DFT results

Q: What does r2SCANh give for lithium ditungstate (C2, monoclinic)?
A: The computed least direct gap is 4.29 eV, the computed band gap with spin-orbit coupling is 3.70 eV, the density is 6.21 g/cm³ and the energy above competing phases is 26 meV/atom.
Experiment gives Li2W2O7 (P-1) an optical gap of 4.03 eV (powder, absorption onset in UV-Vis diffuse reflectance) and a band gap of 4.03 eV (powder, UV-Vis diffuse reflectance).

Q: What does a learned potential, quasi-harmonic to first order, on a structure that the potential relaxed and DFT didn't give for C12A7 electride (I-43d, cubic)?
A: The thermal expansion along c at 300 K by a learned potential is 5.0 10⁻⁶/K.